Computed values

HSE06 run on ordered In0.2Ga0.2Al0.6P (space group Imm2, #44) finished: calculated smallest direct gap = 2.266 eV
HSE06 run on (010) MgCa5S6 surface (space group C2/m, #12), 11.8 Å thick layer finished: calculated smallest direct gap = 3.373 eV
HSE06 run on (001) ScLiSi2O6 surface (space group C2/c, #15), 10.1 Å thick layer finished: calculated smallest direct gap = 4.745 eV
HSEsol+SOC run on CuBiO3, (001) film, about 13 Å thick (on the ordered crystal's own axes), with P for the outermost Bi finished: calculated smallest direct gap = 1.029 eV
PBEsol run on (100) Bi2ZnBa2 surface (space group Cmc2_1, #36), 7.3 Å thick layer finished: calculated smallest direct gap = 0.452 eV
r²SCAN+D3(BJ) run on CdCl2 (space group R-3m, #166), 2D slab, 1L finished: calculated smallest direct gap = 4.676 eV [measured: bulk CdCl2 (R-3m): band gap 6.4 eV (single crystal, near-normal-incidence reflectance)]
rVV10 run on SiS (space group Cmc2_1, #36), 2D slab, N = 4 layers (remark: doubtful: the cells may differ in a second way, such as a distortion that only some of them made, so their differences needn't come from the stated change) finished: calculated smallest direct gap = 0.200 eV
HSE06 run on Bi3AsTe3 (space group P21/m), (010) surface, 8.6 Å film finished: calculated smallest direct gap = 0.440 eV
HSE06 run on NbVO5 (space group P21/m) finished: calculated smallest direct gap = 3.825 eV
HSE06 run on (100) AlNaSe2 surface (space group I4/mcm, #140), 11.3 Å thick layer finished: calculated smallest direct gap = 3.306 eV
r2SCAN run on (11-20) SrLi4As2 surface (space group R-3m, #166), 6.6 Å thick layer finished: calculated smallest direct gap = 0.991 eV
HSE06+D3 run on InSiS3 (space group P-31m, #162), 2D slab, 1L finished: calculated smallest direct gap = 3.063 eV